Calculated properties

PET-OMat-S (machine-learned potential) run on gold(III) oxide (Fdd2) finished: cell volume per atom = 13.8 Å³/atom; vs experiment: volume 12.95 Å³/atom (diffraction)
PET-OMat-S (machine-learned potential) run on ScHf2V (Pmm2) finished: cell volume per atom = 20.6 Å³/atom